When ZnMnRbAs2 (I-4m2, tetragonal) is calculated with r2SCAN, the density is 4.80 g/cm³, the energy above competing phases is -16 meV/atom, the cohesive energy is 2.79 eV/atom and the states at Fermi level is 0.29 per eV per atom.
When Tc2Mo2C3 (P63/mmc, hexagonal) is calculated with PBEsol, the magnetic moment is 0.00 μB/atom.
We ran r2SCAN on YBiB2O6 (Pmn21, orthorhombic) and found that its magnetic moment is 0.00 μB/atom.
When a ThCo2PrLaSrO8(111) slab (Cm, monoclinic) is calculated with r2SCAN, the surface energy is 0.95 J/m2.
We ran r2SCAN, against HSE06's band edges on H at an interstitial site in KBa5PoB3O9 (I4/mcm, tetragonal) and found that its formation energy of interstitial H⁺ at the valence-band top is 1.40 eV.
We ran HSE06 on AlP (aluminum phosphide) (P63mc, hexagonal) and found that its computed least direct gap is 3.43 eV. In the lab, AlP (F-43m) shows a smallest direct gap of 3.62 eV (experimental value from Madelung's handbook).
When LuNa3F6 (Ia-3, cubic) is calculated with r2SCAN, the formation energy is -3.52 eV/atom.
When AlBeMgCuS4 (Pc, monoclinic) is calculated with r2SCANh, the computed band gap is 4.10 eV.
We ran r2SCAN+rVV10 on SrAl2Te4 (I422) and found that its magnetic moment is 0.00 μB/atom.
We ran r2SCAN+rVV10 on RuSc6NaI12 (R-3, rhombohedral) and found that its shear modulus is 15 GPa and its Young's modulus is 37 GPa.
We ran r2SCAN+U on Cu3Sc2IrO6 (C2/m) and found that its formation energy is -1.98 eV/atom.
We ran HSE06 on Th2MgZnAs2N2 (P-4m2) and found that its computed least direct gap is 1.58 eV and its computed band gap with spin-orbit coupling is 1.39 eV.
We ran HSE06 on LiSr4BiTe3 (P63/mmc) and found that its computed band gap is 1.51 eV.
We ran HSE06 on HgSr7O8 (Fm-3m, cubic) and found that its computed band gap with spin-orbit coupling is 2.64 eV.
We ran r2SCAN on WRe (Cmme) and found that its volume is 15.3 Å³/atom.
When a Ge-on-As substitution in BiAs3O6 (Pc, monoclinic) is calculated with the study of a defect (r2SCAN+rVV10, against HSE06's band edges), the dopant's formation energy in mid-gap is 1.39 eV.